{"formula": "VSnS2Se2", "sg": "Pm", "case": "at 6 GPa", "xc": "rVV10", "average volume per atom [Å³ per atom]": 20}
{"formula": "Be4ZrTi", "sg": "Immm, orthorhombic", "case": "biaxially strained by +1% in the (001) plane", "xc": "SOGGA", "average volume per atom [Å³ per atom]": 12}
{"formula": "Cs2SeS2", "sg": "Cmc21, orthorhombic", "xc": "hybrid DFT (HSE06)", "average volume per atom [Å³ per atom]": 37}
{"formula": "Pt4Se3S5", "sg": "Pm, monoclinic", "xc": "rVV10", "average volume per atom [Å³ per atom]": 21}
{"formula": "NaSnP", "sg": "P3m1, trigonal", "xc": "PET-OMat-S (machine-learned potential)", "average volume per atom [Å³ per atom]": 26}
{"formula": "TaNb3Mo4", "sg": "Pmmm, orthorhombic", "case": "+1.6% uniaxial strain parallel to [010]", "xc": "PET-OMat-S (machine-learned potential)", "average volume per atom [Å³ per atom]": 17}
{"formula": "c-boron phosphide", "case": "-2.4% uniaxial strain parallel to [001]", "xc": "hybrid DFT (HSE06)", "average volume per atom [Å³ per atom]": 11, "measured": "unstrained BP (F-43m): volume 11.68 Å³/atom (diffraction)"}
{"formula": "Zn3LaAl8", "sg": "P3m1", "xc": "DFT (r2SCAN)", "average volume per atom [Å³ per atom]": 19}
{"formula": "Ba2SrMn2O8", "sg": "R-3m", "case": "-1.5% biaxial strain in the (0001) plane", "xc": "DFT (r2SCAN)", "average volume per atom [Å³ per atom]": 15}
{"formula": "BaAu5", "sg": "P6/mmm, hexagonal", "xc": "WC", "average volume per atom [Å³ per atom]": 22, "measured": "volume 21.23 Å³/atom (diffraction)"}
{"formula": "AuSiAs", "sg": "R3m, rhombohedral", "case": "+3% uniaxial strain parallel to [11-20]", "xc": "PET-OMAD-S (machine-learned potential)", "average volume per atom [Å³ per atom]": 23}
{"formula": "AgCuMgSnTe4", "sg": "I-4, tetragonal", "case": "+1% uniaxial strain parallel to [001]", "xc": "MACE-MPA-0 (machine-learned potential)", "average volume per atom [Å³ per atom]": 33}
{"formula": "Sn3GeS2Se6", "sg": "P3m1, trigonal", "case": "-1.2% uniaxial strain parallel to [1-100]", "xc": "r²SCAN+D3(BJ)-ATM", "average volume per atom [Å³ per atom]": 25}
{"formula": "MnNi5", "sg": "Cmmm, orthorhombic", "xc": "MACE-MPA-0 (machine-learned potential)", "average volume per atom [Å³ per atom]": 11}
{"formula": "GaAlB2N4", "sg": "R3m", "xc": "optB86b-vdW", "average volume per atom [Å³ per atom]": 8}
{"formula": "YCo2P2", "sg": "I4/mmm, tetragonal", "xc": "DFT (r2SCAN)", "average volume per atom [Å³ per atom]": 14}
{"formula": "Ga4PSb3", "sg": "Cmmm, orthorhombic", "xc": "DFT (r2SCAN)", "average volume per atom [Å³ per atom]": 22}
{"formula": "K2SnSTe2", "sg": "P3m1, trigonal", "xc": "hybrid DFT (HSE06)", "average volume per atom [Å³ per atom]": 33}
{"formula": "MgLa2O4", "sg": "Cmce, orthorhombic", "xc": "SevenNet-0 (machine-learned potential)", "average volume per atom [Å³ per atom]": 14}
{"formula": "Ni2Ge (dinickel germanide)", "sg": "P63/mmc, hexagonal", "case": "biaxially strained by +0.5% in the (11-20) plane", "xc": "HISS", "average volume per atom [Å³ per atom]": 11}
{"formula": "MgAg2SnSe4", "sg": "P-42m, tetragonal", "case": "+1.5% uniaxial strain parallel to [001]", "xc": "hybrid DFT (HSE06)", "average volume per atom [Å³ per atom]": 28}
{"formula": "Li2CS3", "sg": "P21/m, monoclinic", "xc": "rVV10", "average volume per atom [Å³ per atom]": 20}
{"formula": "Fe4CoGa", "sg": "P4/mmm", "xc": "DFT-PBEsol", "average volume per atom [Å³ per atom]": 11}
{"formula": "Ta5NbC4", "sg": "P4/m, tetragonal", "xc": "PET-OMat-S (machine-learned potential)", "average volume per atom [Å³ per atom]": 12}